DFT results

1. NbRu2Fe in P4/mmm: r²SCAN bulk modulus B 234 GPa
2. monoclinic Al<sub>3</sub>GaGe<sub>2</sub>O<sub>10</sub> in #8: MACE-MPA-0+D3(BJ) (machine-learned potential) bulk modulus B 191 GPa
3. orthorhombic La<sub>5</sub>Sn<sub>2</sub>Ge in #55: PET-OMat-S (machine-learned potential) bulk modulus B 45 GPa
4. Au5Ag2Al in Pbam: GGA-PBEsol bulk modulus B 147 GPa
5. monoclinic Mn<sub>3</sub>CoIr<sub>2</sub>Si<sub>6</sub> in #12: r²SCAN bulk modulus B 263 GPa
6. trigonal La<sub>4</sub>Au<sub>2</sub>Ag<sub>3</sub> in #164: GGA-PBEsol bulk modulus B 64 GPa
7. tetragonal LiAl<sub>2</sub>In<sub>3</sub>S<sub>4</sub>Se<sub>4</sub> in #81: PET-OMAD-S (machine-learned potential) bulk modulus B 30 GPa
8. monoclinic HgIn<sub>2</sub>PbCl<sub>4</sub> in #12: GGA-PBEsol (remark: doubtful: it relaxed to a cell whose proportions differ from the given one's by over 8%) bulk modulus B 21 GPa
9. trigonal Nb<sub>3</sub>MoAl<sub>2</sub>C<sub>2</sub> in #156: PET-OMat-S (machine-learned potential) bulk modulus B 166 GPa
10. Ba3P2O2Se6 in P-3m1: r²SCAN bulk modulus B 30 GPa
11. tetragonal MgFe<sub>4</sub>Rh<sub>5</sub> in #123: r²SCAN bulk modulus B 188 GPa
12. orthorhombic Ba<sub>2</sub>PbSrO<sub>4</sub> in #65: HSE bulk modulus B 84 GPa
13. monoclinic La<sub>4</sub>Al<sub>3</sub>InSe<sub>8</sub> in #8: PET-OMat-S (machine-learned potential) bulk modulus B 55 GPa
14. trigonal SiBiTe<sub>3</sub> in #162: SevenNet-0+D3(BJ) (machine-learned potential) bulk modulus B 18 GPa
15. BeCu2I4 in I-42m: SevenNet-0 (machine-learned potential) bulk modulus B 21 GPa
16. tetragonal MoCoGa in #107: PET-OMat-S (machine-learned potential) bulk modulus B 185 GPa
17. tetragonal Zr<sub>2</sub>SiGeO<sub>8</sub> in #119: MACE-MPA-0+D3(BJ) (machine-learned potential) bulk modulus B 206 GPa
18. orthorhombic NiBiTe in #31: GGA-PBEsol bulk modulus B 87 GPa
19. Fe5Ni in C2/m: GGA-PBEsol (remark: not the ground state) bulk modulus B 265 GPa
20. rhombohedral WSiC<sub>2</sub> in #160: GGA-PBEsol bulk modulus B 233 GPa
21. NaLiRaSnSe4 in I-4: GGA-PBEsol bulk modulus B 31 GPa
22. monoclinic Li<sub>2</sub>BaSiSTe<sub>3</sub> in #8: GGA-PBEsol bulk modulus B 29 GPa
23. Hg2GePbP4 in I-4: GGA-PBEsol bulk modulus B 66 GPa
24. Mn4AlGa3Ge4 in I4mm: GGA-PBEsol bulk modulus B 136 GPa
25. monoclinic Ta<sub>5</sub>Mo in #12: PET-OMat-S (machine-learned potential) bulk modulus B 194 GPa
26. trigonal KNaPH in #156: GGA-PBEsol bulk modulus B 19 GPa
27. cubic Ca<sub>3</sub>FeO in #221: r²SCAN bulk modulus B 48 GPa
28. CaCo2B2N in I4/mmm: PET-OMat-S (machine-learned potential) bulk modulus B 177 GPa
29. monoclinic TaNb<sub>3</sub>As<sub>2</sub>P<sub>2</sub> in #8: PET-OMat-S (machine-learned potential) bulk modulus B 176 GPa
30. Mg5LaY2 in I4/mmm: PET-OMAD-S (machine-learned potential) bulk modulus B 37 GPa
31. tetragonal Rh<sub>2</sub>Pt in #139: MACE-MPA-0 (machine-learned potential) bulk modulus B 272 GPa [observed: Rh0.66Pt0.33 (fcc solid solution, Fm-3m): bulk modulus 259 GPa (300 K, synchrotron XRD in diamond anvil cell)]
32. tetragonal HfAgCu in #123: GGA-PBEsol bulk modulus B 143 GPa